Computed values

InAuAsCl (100) (#31), 8.1 Å film / DFT-PBE / ⟨d$_{NN}$⟩ 2.524 Å / vertical distance between the film's topmost and bottommost nuclei 8.283 Å / shortest interatomic contact 2.438 Å
CuPt (10-11) (#166), 4.6 Å film / DFT (LDA) / surface energy γ 2.15 J m-2
VMoS$_3$Te (#6) / DFT-r2SCAN / computed energy band gap 0.00 eV
ordered TiSi$_{0.5}$Ge$_{0.5}$ (100) (#31), 9.2 Å film / DFT-PBEsol / work function Φ 3.94 eV
pyrite copper disulphide (001), 11.4 Å film / DFT-r2SCAN / work function Φ 5.30 eV
hcp lutecium (0001), 21.9 Å film / DFT-PBE / work function Φ 3.36 eV; vs expt.: Lu (P63/mmc): work function 3.3 eV (experimental value quoted from Michaelson's 1977 compilation)
Si$_4$CGe$_3$ (#38), neutral antisite germanium on the silicon sublattice (next to 4 Ge), 32-atom cell, from the pure elements / MACE-MPA-0 (machine-learned potential) / defect formation energy -0.04 eV
NiPd (10-10) (#166), 6.1 Å film / MEAM (force field) / surface energy γ 1.53 J m-2
TiAl$_3$ (titanium trialuminide) (#12), scandium incorporated on the titanium sublattice, 1 in 6 / PW91 (remark: doubtful: it includes the strain energy of another functional's geometry) / substitution energy E$_{sub}$ 0.25 eV
Cu$_2$Sb$_2$Se$_5$ (#164), isolated sheet, 2 layers / PBE+D3(BJ) / cleaving energy 0.46 J m-2
LuOBiS$_2$ (#129), isolated sheet, 2 layers / HSE06@PBE / EA 4.07 eV
ZnSe (zinc monoselenide), (110) facet, 10.0 Å film / DFT-PBE / ionization potential 5.69 eV; vs expt.: ionisation energy 6.82 eV ((110) face, photothreshold)
ordered Sn$_{0.5}$Ge$_{0.5}$F$_2$ (#20) / SevenNet-0 (machine-learned potential) / atomic volume 18.1 Å^3/atom
Al$_2$Zr$_5$C$_3$ (#166), neutral zirconium monovacancy (site 1 of 3), 30-atom cell / DFT-PBE / average DOS within approximately ±0.4 eV of the Fermi level 0.430 states/eV per atom
Al$_6$SbAs$_5$ (10-10) (#157), 6.1 Å film / PET-OMat-S+D3(BJ) (machine-learned potential) / surface energy γ 0.87 J m-2
Pt$_2$LaGeSi, (010)-oriented film, about 11 Å thick ({100} on the underlying tetragonal axes), with Lu for the outermost La / DFT-PBEsol / work function Φ 4.49 eV
cubic BaSnO3 (Pm-3m) / PET-OMat-S (machine-learned potential) / isotropic aggregate V$_P$ 6.033 km/s / v$_t$ (polycrystal) 3.567 km/s / Debye characteristic temperature from elastic data 480.2 K; vs expt.: longitudinal speed of sound 6.15 km/s (cubic, single crystal, 298 K), transverse speed of sound 3333 m/s, or 3.333 km/s (cubic, single crystal, 298 K), Debye temperature 522 K (cubic, ceramic, from elastic constants, about 95% dense, ultrasonic pulse-echo)
SnPb$_4$Se$_5$ (100) (#139), 6.4 Å film / DFT-PBE / work function Φ 3.85 eV
ordered ZnS$_{0.5}$Se$_{0.5}$ (11-20) (#160), 7.9 Å film / DFT-PBE / ⟨d$_{NN}$⟩ 2.338 Å / vertical distance between the film's topmost and bottommost nuclei 6.512 Å / shortest interatomic contact 2.285 Å
LaAlO$_3$ (lanthanum aluminium oxide) (#140), (100) facet, 5.4 Å film / DFT (LDA) / computed energy band gap 3.73 eV; vs expt.: bulk LaAlO3 (amorphous): band gap 5.6 eV
NbHf$_2$VO$_8$ (#82) / DFT-PBEsol / magnetization M 0.17 μ_B/atom
ordered Sn$_{0.5}$Si$_{0.5}$O$_2$ (#9) / DFT-PBE / ρ 2.712 g/cm³ / ⟨d$_{NN}$⟩ 1.739 Å / a 12.25 Å / unit-cell parameter b 9.001 Å / lattice parameter c 5.123 Å / lattice angle β of the conventional cell 113.9 degrees
HfSTe (#187), neutral tellurium monovacancy, 24-atom cell, from the pure elements / PBE+D3(BJ) / defect formation energy 1.93 eV
CuAg$_2$Mo$_2$ (#107), neutral copper monovacancy, 25-atom cell, from the pure elements / DFT-PBE / defect formation energy 1.22 eV
Nb2Mo2SSe7 (P3m1), neutral Se vacancy (site 4 of 7), 36-atom cell, from the pure elements / optB88-vdW (remark: doubtful: it includes the strain energy of another functional's geometry) / defect formation energy 2.44 eV
LuN (Fm-3m), (110) surface, 10.1 Å film / r²SCAN+rVV10 / EA 2.28 eV
monoclinic Pd₂TeSeS₂ (No. 7) / DFT-PBEsol / computed energy band gap 0.00 eV
MoSSe (P-3m1), sheet, 2 layers / CHGNet 0.3.0+D3(BJ) (machine-learned potential) / cleaving energy 0.50 J m-2
Cd$_4$S$_2$TeSe (#6) / DFT-PBEsol / v$_t$ (polycrystal) 1.720 km/s / Debye characteristic temperature from elastic data 190.5 K
zinc-blende gallium mononitride (110), 14.6 Å film / DFT-PBEsol / ⟨d$_{NN}$⟩ 1.919 Å / vertical distance between the film's topmost and bottommost nuclei 12.79 Å / shortest interatomic contact 1.844 Å
ordered Cd$_{0.25}$Mg$_{0.75}$F$_2$ (#12), oxygen incorporated on the fluorine sublattice (site 3 of 3), 6.25% O / DFT-PBEsol / total magnetization of the cell 1 μB / maximum spin magnetic moment on a single atom 0.720 μB
Cu$_2$Pt (100) (#12), 15.8 Å film / MEAM (force field) / surface energy γ 1.94 J m-2